DFT results

| Crystal | Space group | Case | observed | Method | Remark | Result |
|---|---|---|---|---|---|---|
| Ra3BaO4 | Cmmm, orthorhombic | - | - | optB86b-vdW | - | cell volume per atom 23 A^3/atom |
| Pb3ZnTe4 | C2/m, monoclinic | - | - | optB86b-vdW | - | calculated bandgap 0.0 eV |
| RuZn2 | P4/mmm, tetragonal | - | - | MACE-MPA-0 (machine-learned potential) | - | Voigt–Reuss–Hill shear modulus 37.88 GPa; VRH-averaged elastic modulus E 101.9 GPa; elastic modulus C11 185.1 GPa; elastic modulus C12 17.48 GPa; elastic modulus C13 118.1 GPa; elastic modulus C33 215.7 GPa |
| LaNiAuGa | R3m, rhombohedral | - | - | HSE06 hybrid DFT | - | lowest optical phonon frequency at Γ (imaginary shown as negative) 87.98 cm^-1 |
| Ba2LaNbO6 | C2/m, monoclinic | - | volume = 16.10 Å³/atom (diffraction) | WC | - | cell volume per atom 16 A^3/atom |
| CaAg2Se2 | P-3m1, trigonal | - | - | PET-OMAD-S (machine-learned potential) | - | Voigt–Reuss–Hill shear modulus 20.94 GPa; VRH-averaged elastic modulus E 55.94 GPa; elastic modulus C11 89.46 GPa; elastic modulus C12 46.29 GPa; elastic modulus C13 40.05 GPa; elastic modulus C33 80.28 GPa |
| CaCdSi | P63/mmc, hexagonal | - | - | revTPSS | doubtful: it includes the strain energy of another functional's geometry | enthalpy of formation -0.3 eV per atom |
| Cd5Se4Te | R3m | - | CdSe0.8Te0.2 (alloy, P63mc): band gap = 1.56 eV (film, optical absorption) | DFT (PBEsol) | - | calculated bandgap 0.0 eV |
| In4N3P | Cm, monoclinic | - | - | r2SCAN meta-GGA | - | cell volume per atom 18 A^3/atom |
| LaAuS2 | P21/m, monoclinic | +3.6% [100] uniaxial strain, lateral dimensions fixed | - | HSE06 hybrid DFT | - | calculated bandgap 2.3 eV |
| Hg8S6SeTe | R3m, rhombohedral | - | - | DFT (PBEsol) | without LO-TO splitting | top zone-centre optical mode 278 cm^-1 |
| WCo2 | Cmcm, orthorhombic | - | - | MS-B86bl | - | calculated bandgap 0.0 eV |